Task: estimate the r2SCAN result for Ba3Al2Si2 (space group Immm).
Answer: K_0 37 GPa

Task: estimate the r²SCAN+U result for LiMnI3 (space group R-3).
Answer: K_0 22 GPa

Task: estimate the r2SCAN result for Ba4 Ir3 O10 (space group P2₁/c).
Answer: K_0 111 GPa

Q: What does r2SCAN give for ZnIn2GeN4 (space group Pmn21)?
A: The K_0 is 157 GPa.

Q: What does r2SCAN give for ScCu3Al2 (space group P63/mmc)?
A: The K_0 is 118 GPa.

Q: What does r²SCAN+rVV10 give for Bi1 C1 Ho3 (space group Pm-3m)?
A: The K_0 is 86 GPa.

Q: What does r2SCAN give for Sc2PtSi3 (space group P21/m)?
A: The K_0 is 126 GPa.

Task: estimate the r²SCAN+rVV10 result for Au1 K1 S1 (space group Cmcm).
Answer: K_0 22 GPa

Task: estimate the r2SCAN result for B6 Ba2 Cd1 O12 (space group R-3).
Answer: K_0 63 GPa

Q: What does r²SCAN+rVV10 give for Ge1 S3 Sn1 (space group P2₁/c)?
A: The K_0 is 19 GPa.

Task: estimate the r2SCAN result for H2 N1 V8 (space group C2/m).
Answer: K_0 211 GPa

Task: estimate the r²SCAN+rVV10 result for As2 Sc3 Se1 (space group P-3m1).
Answer: K_0 91 GPa

Q: What does r2SCAN give for Lu7Ru2Te2 (space group Imm2)?
A: The K_0 is 73 GPa.

Task: estimate the r²SCAN+rVV10 result for Bi2Sn2Te5 (space group P-3m1).
Answer: K_0 34 GPa

Task: estimate the r²SCAN+U result for Mg1 Mo7 Nb8 O32 (space group Cm).
Answer: K_0 184 GPa

Q: What does r2SCAN give for C2 Sm2 Te1 (space group C2/c)?
A: The K_0 is 76 GPa.

Task: estimate the r2SCAN result for AgZnGaTe3 (space group I-42d).
Answer: K_0 47 GPa

Q: What does r2SCAN give for Co2 Ni5 (space group C2/c)?
A: The K_0 is 222 GPa.

Task: estimate the r2SCAN result for Ta2WOs (space group Fm-3m).
Answer: K_0 287 GPa

Q: What does r2SCAN give for C3 Sn4 Y10 (space group I4/mmm)?
A: The K_0 is 79 GPa.

Task: estimate the r2SCAN result for Hf5Sn4 (space group P63/mcm).
Answer: K_0 119 GPa

Q: What does r²SCAN+rVV10 give for Mg5Rh6Sb (space group Immm)?
A: The K_0 is 144 GPa.

Task: estimate the r2SCAN result for Co1 Zr2 (space group I4/mcm).
Answer: K_0 108 GPa
In experiments on it, the bulk modulus is 100 GPa (tetragonal CuAl2-type, 303 K, high-pressure synchrotron XRD).

Task: estimate the r2SCAN result for Ra3MoN4 (space group Pbca).
Answer: K_0 47 GPa